According to r2SCAN, Zn3In2Te6 (Cm) has a volume of 32.2 Å^3/atom.
At the r²SCANh level, Rb2PbO3 (Cmc21) shows a volume of 20.2 Å^3/atom. Experiment gives it a volume of 20.34 Å³/atom (diffraction).
At the r2SCAN level, Ag3ZnIn (P-1) shows a volume of 17.7 Å^3/atom.
According to r2SCAN, KZn(SO4)F (C2/c) has a volume of 13.0 Å^3/atom.